[DFT (PBE)] lithium borocarbide (#194): calculated largest E_g near the Fermi energy = 0.848 eV, calculated HOMO-LUMO gap = 0.848 eV
[WC] lanthanum trichloride (#147): calculated largest E_g near the Fermi energy = 3.731 eV, calculated HOMO-LUMO gap = 3.731 eV; vs expt.: LaCl3 (P63/m): band gap 7.0 eV
[r2SCANh] Mg2CdZn3O6 (P3m1), N substituting for O (site 3 of 6), 1 in 18 (remark: doubtful): calculated largest E_g near the Fermi energy = 1.005 eV
[DFT (PBE)] In2Ga2P3As (Cmm2), Sb substituting for As, 1 in 4: calculated largest E_g near the Fermi energy = 0.294 eV, calculated HOMO-LUMO gap = 0.294 eV